In experiments on SiO2 (amorphous), the ionisation energy is 9.4 eV. With GGA-PBE, we obtain for the (0001) surface of α-quartz SiO2 (P3121) (9.2 Å film) an ionisation energy of 8.37 eV. Calculations on a nanosheet of 1T-SnSe₂ (P-3m1) (3-layer stack) with r²SCAN yield an ionisation energy of 6.22 eV. With DFT-LDA, we obtain for a sheet of SnAsSe3 (R-3) (2 layers) an ionisation energy of 5.20 eV. Calculations on the (010) surface of ZrGe2SiO8 (Cmmm) (9.6 Å film) with SCAN yield an ionisation energy of 7.18 eV. Calculations on a nanosheet of ZrSnS₄ (P2/m) (1-layer slab) with DFT-LDA yield an ionisation energy of 6.65 eV. With r²SCAN, we obtain for the (010) surface of Cu3AlIn2O6 (C2/m) (4.7 Å film) an ionisation energy of 4.17 eV. With rSCAN, we obtain for the (0001) facet of lonsdaleite Ge (6.7 Å film with H-terminated surfaces) an ionisation energy of 4.75 eV. In the lab, the (110) surface of GaSb (F-43m) shows an ionisation energy of 4.91 eV ((110) face). Calculations on the (110) facet of zincblende GaSb (F-43m) (4.3 Å thick film) with SCAN yield an ionisation energy of 4.91 eV. Calculations on the (0001) facet of α-Ga₂O₃ (R-3c) (9.0 Å thick film) with HSE06@PBE yield an ionisation energy of 8.27 eV. Calculations on a nanosheet of Sb₄Se₃Te₃ (P2/m) (2-layer stack) with r²SCAN yield an ionisation energy of 5.04 eV. With r2SCAN+rVV10, we obtain for the (11-20) facet of La₃YO₆ (P3m1) (7.7 Å thick film) an ionisation energy of 4.26 eV. Calculations on a nanosheet of BN (P-6m2) (3-layer stack) with MS2 yield an ionisation energy of 5.87 eV. Calculations on a nanosheet of Sb₂Se₂Te (R-3m) (1-layer slab) with r2SCAN+D3(BJ) yield an ionisation energy of 5.61 eV. With RPBE, we obtain for the (001) surface of ZrOS (P213) (8.5 Å film) an ionisation energy of 4.79 eV. With GGA-PBEsol, we obtain for a nanosheet of In₆Se₃Te₂S (remark: doubtful) an ionisation energy of 5.74 eV. In experiments on the (110) surface of GaP (F-43m), the ionisation energy is 5.95 eV ((110) face). Calculations on the (110) facet of 3C-GaP (7.7 Å thick film) with PBEsol+D3(BJ) yield an ionisation energy of 5.36 eV.